{"formula": "AgC2N3", "sg": "No. 63", "xc": "evGW0@r2SCAN", "calculated E_g [eV]": 4.7}
{"formula": "Ga2AlBP4", "sg": "P3m1", "case": "+3% biaxial strain in the (10-10) plane", "xc": "HSE06", "remark": "without LO-TO splitting", "highest phonon wavenumber at q = 0 (without LO–TO splitting) [cm-1]": 675}
{"formula": "Zr2RuVN4", "sg": "No. 156", "case": "with the lattice vectors of Zr2NbVN4", "xc": "HISS", "calculated E_g [eV]": 0.0}
{"formula": "SrBaO4", "sg": "No. 12", "xc": "AM05", "atomic volume [Å3/atom]": 15}
{"formula": "ZrTi2CdIn2", "sg": "No. 139", "xc": "r2SCAN+SOC", "calculated E_g [eV]": 0.0}
{"formula": "BiCuSeO", "sg": "No. 129", "case": "biaxial ε_∥ = -0.75%, (001) plane", "xc": "PET-OMAD-S (machine-learned potential)", "atomic volume [Å3/atom]": 17}
{"formula": "LaCu2BiO2Se2", "sg": "No. 99", "case": "biaxial ε_∥ = +1.5%, (100) plane", "xc": "r2SCAN+D3(BJ)", "energy relative to the unstrained structure [meV atom⁻¹]": 3.716, "average in-plane normal stress (+ tensile, − compressive) [GPa]": 2.242}
{"formula": "CsRbLiRhBr6", "sg": "No. 156", "xc": "PBEsol", "orientationally averaged electronic relative permittivity ε_r,∞": 3.817, "directionally averaged long-wavelength refractive index": 1.954}
{"formula": "BaGeAs2O8", "sg": "No. 12", "case": "biaxial ε_∥ = -0.5%, (001) plane", "xc": "PBEsol", "remark": "without LO-TO splitting", "highest phonon wavenumber at q = 0 (without LO–TO splitting) [cm-1]": 899}
{"formula": "Mo2GeSn", "sg": "No. 166", "xc": "PET-OMat-S (machine-learned potential)", "atomic volume [Å3/atom]": 22}
{"formula": "Y2Mn2FeCoGe4", "sg": "No. 21", "xc": "TM", "electronic density of states near the Fermi level (within about 0.4 eV) [states/eV per atom]": 0.680, "spin polarization near E_F [%]": 1.63, "largest local spin magnetic moment μ_spin [μ_B]": 3.013}
{"formula": "Ga2SeS", "sg": "No. 160", "xc": "HSE06+D3(BJ)", "lowest optical phonon frequency at Γ (imaginary shown as negative) [cm-1]": 24.80}
{"formula": "MgZnS2", "sg": "Pna21", "case": "+1% biaxial strain in the (001) plane, other dimensions held", "xc": "r2SCAN", "remark": "without LO-TO splitting", "highest phonon wavenumber at q = 0 (without LO–TO splitting) [cm-1]": 352}
{"formula": "MgVI3Br", "sg": "No. 12", "xc": "rVV10", "formation energy from the elements [eV per atom]": -1.2}
{"formula": "ScNbO4", "sg": "No. 12", "case": "with the lattice vectors of AlNbO4", "xc": "LDA", "calculated E_g [eV]": 3.6, "experiment": "unstrained ScNbO4 (monoclinic wolframite-type, P2/c): band gap = 4.8 eV (powder, UV-vis diffuse reflectance)"}
{"formula": "Na3InCl6", "sg": "No. 148", "xc": "LDA", "calculated E_g [eV]": 3.4}